DFT (PBEsol) predicts that RbMgH2F (P4/mmm) has a hole mass (harmonic mean over directions) of 0.608 m_e, a shear modulus (Hill average) of 35.67 GPa, a Young's modulus (Hill average) of 84.68 GPa, an elastic constant C11 of 70.93 GPa and an elastic constant C12 of 25.34 GPa. DFT-LDA gives ordered Sc0.6In0.4N (Immm) a hole mass (harmonic mean over directions) of 0.439 m_e. GLLB-SC predicts that Ti3Pt3GeSi2 (Imm2) has a hole mass (harmonic mean over directions) of 0.693 m_e. r2SCAN meta-GGA gives GePtS3Se (C2/m) a hole mass (harmonic mean over directions) of 0.603 m_e. mTASK gives ordered Cs0.5Rb0.5CdP (P4mm) a hole mass (harmonic mean over directions) of 0.607 m_e. r2SCAN meta-GGA predicts that ordered In0.75Al0.25Sb0.5As0.5 (C2) has a hole mass (harmonic mean over directions) of 0.085 m_e. r²SCAN+D3(BJ) predicts that LiHgCl3 (C2/m) (remark: doubtful) has a hole mass (harmonic mean over directions) of 1.606 m_e. DFT-LDA gives Al4GaN3O3 (Pmm2) (remark: doubtful) a hole mass (harmonic mean over directions) of 2.313 m_e. DFT-LDA predicts that In2GaAl2Sb5 (Imm2) has a hole mass (harmonic mean over directions) of 0.071 m_e, a shear modulus (Hill average) of 28.39 GPa, a Young's modulus (Hill average) of 72.07 GPa, a Poisson's ratio (Hill average) of 0.269 and a Vickers hardness (empirical estimate) of 4.287 GPa. AM05 predicts that PdPbF6 (R-3) has a hole mass (harmonic mean over directions) of 2.469 m_e. vdW-DF3-opt1 predicts that AuZrAsO5 (C2/c) (remark: doubtful) has a hole mass (harmonic mean over directions) of 3.588 m_e. r2SCAN meta-GGA predicts that CsLaTl2I6 (R3) has a hole mass (harmonic mean over directions) of 0.884 m_e. DFT (PBEsol) gives SrPb4Se5 (Immm) a hole mass (harmonic mean over directions) of 0.177 m_e, a shear modulus (Hill average) of 28.21 GPa, a Young's modulus (Hill average) of 71.68 GPa, a Poisson's ratio (Hill average) of 0.271, a longitudinal speed of sound in a polycrystal of 3.440 km/s and a transverse speed of sound in a polycrystal of 1.930 km/s. DFT (PBEsol) predicts that BeCd2ZnTe4 (R3m) has a hole mass (harmonic mean over directions) of 0.220 m_e, a shear modulus (Hill average) of 18.78 GPa, a Young's modulus (Hill average) of 49.60 GPa, an elastic constant C11 of 70.68 GPa and an elastic constant C12 of 30.96 GPa. DFT-LDA gives Sr4ZnO5 (I4) (remark: doubtful) a hole mass (harmonic mean over directions) of 1.437 m_e. DFT-LDA predicts that Na2RbPS4 (I-42m) has a hole mass (harmonic mean over directions) of 1.652 m_e. r2SCAN meta-GGA predicts that BeCd2S2Se (I-4m2) has a hole mass (harmonic mean over directions) of 0.383 m_e, a shear modulus (Hill average) of 21.53 GPa, a Young's modulus (Hill average) of 58.32 GPa, an elastic constant C11 of 101.9 GPa and an elastic constant C12 of 35.14 GPa. N12 gives CsRb2Br3 (P-3m1) a hole mass (harmonic mean over directions) of 1.625 m_e, a shear modulus (Hill average) of 6.06 GPa, a Young's modulus (Hill average) of 15.37 GPa, an elastic constant C11 of 18.38 GPa and an elastic constant C12 of 6.12 GPa. r2SCAN meta-GGA predicts that CsLiCdTeSe (C2221) has a hole mass (harmonic mean over directions) of 0.722 m_e, a highest zone-centre vibration of the computed cell of 310.0 cm⁻¹ and an energy of mixing from CsLiCdTe2 and CsLiCdSe2 in the I-4m2 structure of 9.349 meV/atom. TASK predicts that ordered Mg0.25Hg0.75S (I-42m) has a hole mass (harmonic mean over directions) of 0.385 m_e. DFT (PBEsol) predicts that PbCd3Se4 (I-42m) has a hole mass (harmonic mean over directions) of 0.822 m_e, a shear modulus (Hill average) of 5.93 GPa, a Young's modulus (Hill average) of 17.06 GPa, an elastic constant C11 of 55.08 GPa, an elastic constant C12 of 42.56 GPa and an elastic constant C13 of 42.21 GPa. r2SCAN meta-GGA predicts that ordered ZnS0.2Se0.6Te0.2 (R3m) has a hole mass (harmonic mean over directions) of 0.320 m_e. r2SCAN meta-GGA gives CuAu-type copper gallium sulfide a hole mass (harmonic mean over directions) of 0.431 m_e. When CuGaS2 (I-42d) is measured, the hole mass is 0.69 m_e (single crystal, Hall-effect analysis). TASK predicts that ordered Ge0.5Sn0.5Te0.5Se0.5 (Cm) (remark: doubtful) has a hole mass (harmonic mean over directions) of 0.146 m_e.